1. Co1 Lu1 O7 Si2 (space group Cmme, No. 67): PBE+U largest spin moment on one atom 1.950 μB
2. TiVO3 (space group R-3), +1% biaxial strain in the (0001) plane: GGA-PBE (remark: not the ground state) largest spin moment on one atom 1.461 μB, energy relative to the unstrained cell 1.789 meV/atom, mean in-plane stress, positive in tension 2.614 GPa
3. Co9 Eu1 Ge2 (space group I41/amd, No. 141): PBE+U largest spin moment on one atom 6.690 μB
4. Fe1 Li2 P2 S6 (space group P312, No. 149): GGA-PBEsol largest spin moment on one atom 3.222 μB
5. Rb6Cr2O7 (space group P21/c): r²SCAN largest spin moment on one atom 1.800 μB
6. Ni1 O2 Zn1 (space group P1, No. 1): GGA-PBE (remark: doubtful) largest spin moment on one atom 1.397 μB
7. Ca3NiO4F (space group I4/mcm): PBE+U largest spin moment on one atom 2.040 μB
8. NaLa2FeO6 (space group R-3): HSE largest spin moment on one atom 2.815 μB
9. Pb2CrWTe6, sheet: GGA-PBE largest spin moment on one atom 2.457 μB
10. CuCdMnF6 (space group P-31c): r²SCAN largest spin moment on one atom 4.530 μB
11. O1 V1 (space group R-3m, No. 166), -0.5% [0001] uniaxial strain: PBEsol+U largest spin moment on one atom 2.527 μB
12. Fe3 K1 O6 Rb4 (space group I-42d, No. 122): r²SCAN largest spin moment on one atom 3.840 μB
13. Br8 Fe1 Zn3, free-standing 2D crystal: HSE largest spin moment on one atom 3.635 μB
14. Cr1 Na2 O8 V3 (space group P1, No. 1): PBE+U largest spin moment on one atom 3.650 μB
15. Fe1 Mn4 Na5 O10 (space group R-3m, No. 166): PBE+U largest spin moment on one atom 4.300 μB
16. Ni1 O6 Pb2 W1 (space group Fm-3m, No. 225): GGA-PBEsol largest spin moment on one atom 1.586 μB
17. Ca3 Mn2 O8 (space group R-3m, No. 166): HSE largest spin moment on one atom 1.780 μB
18. FePO4 (space group Cmcm), +1% biaxial strain in the (001) plane: GGA-PBE largest spin moment on one atom 3.990 μB, energy relative to the unstrained cell 1.408 meV/atom, mean in-plane stress, positive in tension 2.290 GPa; vs observed: FePO4 (Pnma): ordered moment = 4.15 μB (for Fe, at 2 K, by neutron diffraction, on a powder)
19. Cr4 Mg1 O8 Sr1 (space group Imm2, No. 44): r²SCAN largest spin moment on one atom 2.900 μB
20. Mn6 O12 Sb1 V1 (space group C2/m, No. 12): r²SCAN largest spin moment on one atom 3.920 μB
21. Co1 F4 Li1 (space group P21/c, No. 14), -1% [100] uniaxial strain: RPBE (remark: not the ground state) largest spin moment on one atom 3.104 μB; vs observed: Co1 F4 Li1 (P21/c): ordered moment = 3.62 μB (for Co, at 2 K, by neutron diffraction, on a powder)
22. hexagonal GdH3O3, +0.5% (0001) biaxial strain: GGA-PBE largest spin moment on one atom 6.792 μB, energy relative to the unstrained cell 0.005 meV/atom, mean in-plane stress, positive in tension 0.475 GPa
23. double perovskite Sr2CuWO6: AM05 largest spin moment on one atom 0.454 μB; vs observed: ordered moment = 0.57 μB (for Cu, at 3 K, by neutron diffraction, on a powder)
24. Mn1 O6 Ti2 Zn1 (space group R3, No. 146), under +0.75% shear between [1-100] and [11-20]: GGA-PBE largest spin moment on one atom 4.230 μB, energy relative to the unstrained cell 0.132 meV/atom, shear stress 0.554 GPa
25. Cu2 O5 Sr2 V1 (space group Immm, No. 71): PBE+U largest spin moment on one atom 1.640 μB
26. Al1 La2 O6 Ru1 (space group P4/mmm, No. 123): WC (remark: doubtful) largest spin moment on one atom 0.001 μB
27. CaAg2V2O7 (space group I4/mmm): PBE+U largest spin moment on one atom 0.000 μB
28. Cr1 F6 Pb1 Tl1 (space group P-31c, No. 163): PBE+U largest spin moment on one atom 2.920 μB
29. Ca2 F6 Mn1 (space group Cmce, No. 64): PBE+U largest spin moment on one atom 4.650 μB
30. rutile-type MnF2: r²SCAN largest spin moment on one atom 4.250 μB; vs observed: ordered moment = 5 μB (rutile, for Mn)
31. BiFe3O6 (space group Cmcm): PBE+U largest spin moment on one atom 4.180 μB
32. Gd1 Ni8 Rh2 Si2 (space group P4/nmm, No. 129): PBE+U largest spin moment on one atom 6.890 μB